Simulation summary

[HSE06 hybrid DFT] trigonal MgGeTeO6 (P312, No. 149): calculated lowest direct bandgap = 4.798 eV
[r2SCAN+D3(BJ)] tetragonal KAuSe2 (P4/mbm, No. 127), -3% biaxial strain parallel to (100) (remark: doubtful): ε(0) = 9.4
[DFT (PBEsol)] monoclinic SrZnSb (C2/m, No. 12): polycrystalline transverse sound velocity = 1.910 km/s, Debye temperature (elastic) = 207.8 K
[DFT (PBEsol)] triclinic InPS2Se2 (P1, No. 1): modulus of rigidity (Hill average) = 11.69 GPa, E_VRH = 29.41 GPa, Poisson's ratio νH in the Hill approximation = 0.258, longitudinal sound velocity vl (polycrystalline) = 3.003 km/s, polycrystalline transverse sound velocity = 1.715 km/s
[rVV10] Hf4RuAl (I422): formation energy from the elements = -0.30 eV/atom
[r2SCAN meta-GGA] HfRu2Ti (P4/mmm): electron-phonon resistivity at 300 K = 6.0 μΩ·cm
[DFT (PBEsol)] cubic Cs2LiInCl6 (Fm-3m, No. 225), under an applied pressure of 1 GPa: ε(0) = 10.0
[DFT (PBEsol)] ZrAl2Si2 (P-3m1) (remark: without LO-TO splitting): highest-frequency Γ mode without LO–TO splitting = 409 1/cm
[rVV10] monoclinic C2F6S (P2_1/m, No. 11), under an applied pressure of 3 GPa (remark: without LO-TO splitting): highest-frequency Γ mode without LO–TO splitting = 1781 1/cm
[r2SCAN meta-GGA] Sc2FePd (P4/mmm) (remark: without LO-TO splitting): highest-frequency Γ mode without LO–TO splitting = 332 1/cm
[DFT (PBEsol)] cubic GaSe (Fm-3m, No. 225): average volume per atom = 20.0 Å³/atom [experiment: GaSe (P63/mmc): volume 24.24 Å³/atom (diffraction)]
[BEEF-vdW] orthorhombic SO2 (Aea2, No. 41): average volume per atom = 20.7 Å³/atom [experiment: volume 18.45 Å³/atom (143 K, diffraction)]
[HSE06 hybrid DFT] cubic Ag3Pd (Pm-3m, No. 221): formation energy from the elements = -0.11 eV/atom
[MACE-MPA-0 (machine-learned potential)] monoclinic Ba6Se3Te2S (C2/m, No. 12): B0 = 36 GPa
[PET-OMat-S (machine-learned potential)] BaPtZn2Sn (I4mm): formation energy from the elements = -0.50 eV/atom
[RPA@r2SCAN] rhombohedral ordered Ge0.5Si0.5C (R3m, No. 160): formation energy from the elements = -0.03 eV/atom